As measured, Zn3TeO6 (C2/c) has a volume of 11.32 Å³/atom (293 K, diffraction). We ran r²SCAN+rVV10 on rhombohedral Zn3TeO6 [R-3, rhombohedral] and found that its average volume per atom is 11.1 Å³/atom. We ran HSE on Li2BaSrP2 [Pnnm] and found that its average volume per atom is 23.8 Å³/atom. We ran r²SCAN+rVV10 on Ta2Co2GaSb [I-42d] and found that its magnetic moment is 0.00 μB/atom. When Nb2Ag2Hg7Pb5S4 [Pm] is calculated with r²SCAN, the density is 10.01 g cm⁻³, the decomposition energy (negative if stable) is 25 meV atom⁻¹, the E_coh per atom is 2.78 eV atom⁻¹ and the DOS at the Fermi level is 0.26 per eV per atom.